Calculated properties

GGA-PBEsol predicts that a two-dimensional (2D) nanosheet of tungsten(IV) telluride (biaxially strained in plane by +2%) has a mean distance to the nearest neighbour of 2.742 Å, a height between the outermost atoms of 4.117 Å, a shortest distance from W to its first shell of neighbours of 2.700 Å and a longest distance from W to its first shell of neighbours of 2.873 Å.
SevenNet-0 (machine-learned potential) gives WSn2 (space group No. 181) a lowest optical phonon at the zone centre (negative if imaginary) of -85.83 cm⁻¹.
GGA-PBE gives WC-type molybdenum monophosphide (external pressure of 10 GPa) a volume of 13.9 Å³/atom. Experimentally, MoP (P-6m2) at ambient pressure has a volume of 14.35 Å³/atom (diffraction).
GGA-PBEsol gives Hf2ZrVO8 (space group No. 12) a formation energy of -3.18 eV/atom.
r2SCAN meta-GGA predicts that InAl3AsBi3 (space group No. 8) has a formation energy of -0.11 eV/atom.
GGA-PBEsol gives BiSi2NbO8 (space group No. 119) (under uniaxial strain of +2.25% in the [001] direction) a hole mass (harmonic mean over directions) of 0.517 m_e, an energy relative to the unstrained cell of 6.339 meV/atom and a uniaxial stress, positive in tension of 7.587 GPa.
MACE-MPA-0 (machine-learned potential) predicts that TiNbO4 (space group No. 29) (biaxially strained by -1.2% in the (100) plane) has an energy relative to the unstrained cell of 2.182 meV/atom and a mean in-plane stress, positive in tension of -2.446 GPa.
HSE06@PBE predicts that Ge3Sn2Te5 (space group No. 12) has a calculated smallest direct gap of 0.341 eV.
WC gives NbZrC2 (space group No. 156) (remark: doubtful: it includes the strain energy of another functional's geometry) a formation energy of -0.26 eV/atom.
PBE+U gives Gd3Rh3Al8 (space group No. 71) a volume of 18.9 Å³/atom.
GGA-PBEsol gives Sr2ZrTiO6 (space group I4/m) a volume of 12.7 Å³/atom.
HSE06@PBE predicts that Mg6Sb3As (space group No. 166) (external pressure of 4 GPa) has a calculated band gap of 0.70 eV.